Calculated properties

Compound & Space group & Case & Method & Atomic volume [Å^3/atom] & experimental value \\
\hline
Rh (rhodium) & Fm$\bar{3}$m, cubic & at 10 GPa & PET-OMAD-S (machine-learned potential) & 13.0 & Rh (Fm-3m) at ambient pressure: volume = 13.75 Å³/atom (diffraction) \\
hexagonal close-packed rhenium & - & -2.4% biaxial strain in the (0001) plane & PET-MAD-S 1.6 (machine-learned potential) & 14.2 & unstrained Re (P63/mmc): volume = 14.71 Å³/atom (diffraction) \\
SrGaSnH & P3m1 & - & LAK & 23.3 & volume = 22.59 Å³/atom (diffraction) \\
hexagonal Br3 Cs1 Mg1 & P6$_3$/mmc, hexagonal & - & DFT-LDA & 30.2 & - \\